Simulation summary

Task: estimate the DD-RSH-CAM result for diamond cubic silicon (at the r²SCAN equilibrium geometry).
Answer: computed energy gap 1.1 eV
As measured, it has a band gap of 1.12 eV (cubic, 298 K).

Task: estimate the r2SCAN0 result for I5LaO16V [P2_1/c].
Answer: computed energy gap 5.0 eV

Task: estimate the evGW0 result for Bi2Cl3Cs3I6 [P-3m1] (geometry optimized at the r²SCAN+rVV10 level).
Answer: computed energy gap 3.6 eV
Measurements on it find a band gap of 2.07 eV.

Q: What does LDA give for CeNaP2Se6 [P2_1/c]?
A: The computed energy gap is 0.0 eV.

Task: estimate the r2SCANh result for Cs2Ge3Te8Zn [P2_12_12_1].
Answer: computed energy gap 1.3 eV
Measurements on Cs2Ge3Te8Zn (P212121) find a band gap of 1.07 eV (orthorhombic).

Q: What does DD-r2SCANH with spin-orbit coupling give for In2Li2S6Si [Cc] (at the r²SCAN equilibrium geometry)?
A: The computed energy gap is 4.0 eV.
As measured, it has a band gap of 3.61 eV (powder).

Q: What does r2SCAN with spin-orbit coupling give for zinc-blende AlAs [F-43m] (on the r2SCAN structure)?
A: The computed energy gap is 1.7 eV.
In the lab, AlAs (F-43m) shows a band gap of 2.16 eV (cubic, indirect).

Q: What does HISS give for Tl4PbTe3 [I4/mcm] (on the r2SCAN+rVV10 structure)?
A: The computed energy gap is 0.4 eV.
Experiment gives Tl4PbTe3 (I4/mcm) a band gap of 0.19 eV (tetragonal, single crystal, ellipsometry / UV-vis diffuse reflectance).

Task: estimate the B3LYP result for zinc-blende ZnS [F-43m].
Answer: computed energy gap 3.4 eV
Experimentally, ZnS (F-43m) has a band gap of 3.8 eV (zincblende, direct).

Q: What does PBEsol-1/2 give for 2H-WSe2 [P63/mmc] (on the r2SCAN+rVV10 structure)?
A: The computed energy gap is 1.2 eV.
As measured, it has a band gap of 1.2 eV (layer-type).

Q: What does an optimally tuned hybrid with spin-orbit coupling give for antifluorite potassium telluride (geometry optimized at the r²SCAN+rVV10 level)?
A: The computed energy gap is 4.1 eV.

Task: estimate the HSE06+D3 result for cobalt triantimonide [Im-3].
Answer: computed energy gap 0.8 eV
In experiments on it, the band gap is 0.03 eV (skutterudite, ultraviolet photoemission spectroscopy).

Task: estimate the PBE0 result for Ba3Cs2O14P4 [P2_12_12_1].
Answer: computed energy gap 7.3 eV

Task: estimate the HISS result for CdI2-type manganese(II) iodide (using the Hubbard-U-corrected r2SCAN-rVV10 structure).
Answer: computed energy gap 3.9 eV
Measurements on MnI2 (P-3m1) find a band gap of 4.4 eV (film, 1 layer, scanning tunnelling microscopy and spectroscopy).

Q: What does HSE06, corrected for spin-orbit coupling give for orthorhombic tin monosulfide [Pnma]?
A: The computed energy gap is 1.3 eV.
As measured, it has a band gap of 1.1 eV.

Q: What does PBE0 give for stannite Cu2CdSnSe4 [I-42m]?
A: The computed energy gap is 1.3 eV.
Experiment gives it a band gap of 0.98 eV.

Task: estimate the PBE0 result for Cs2Ge3Se8Zn [P2_12_12_1] (geometry optimized at the r²SCAN+rVV10 level).
Answer: computed energy gap 3.0 eV
As measured, it has a band gap of 2.31 eV (orthorhombic).

Task: estimate the PBEsol result for thallium(I) telluride [C2/c].
Answer: computed energy gap 0.3 eV

Q: What does revPBE give for tetragonal platinum(II) sulfide?
A: The computed energy gap is 0.4 eV.
Measurements on PtS (P42/mmc) find an optical gap of 0.8 eV (298 K).

Task: estimate the r2SCANh result for Heusler HfRu2Sn.
Answer: computed energy gap 0.3 eV

Q: What does B3LYP give for Pb7O4(BO3)Br3 [C2/c] (on the r2SCAN structure) (remark: it relaxed far from the starting structure)?
A: The computed energy gap is 3.3 eV.

Q: What does G₀W₀@r2SCAN, plus r2SCAN's shift by spin-orbit coupling give for spinel CdS4Sc2 (at the r²SCAN equilibrium geometry)?
A: The computed energy gap is 2.4 eV.
In the lab, it shows a band gap of 2.3 eV (spinel).

Task: estimate the HSEsol result for Cu3KS2 [C2/m].
Answer: computed energy gap 1.5 eV
Experimentally, it has a band gap of 1.46 eV (powder, UV-vis absorption).

Task: estimate the r2SCAN0 result for antifluorite K2O [Fm-3m].
Answer: computed energy gap 4.1 eV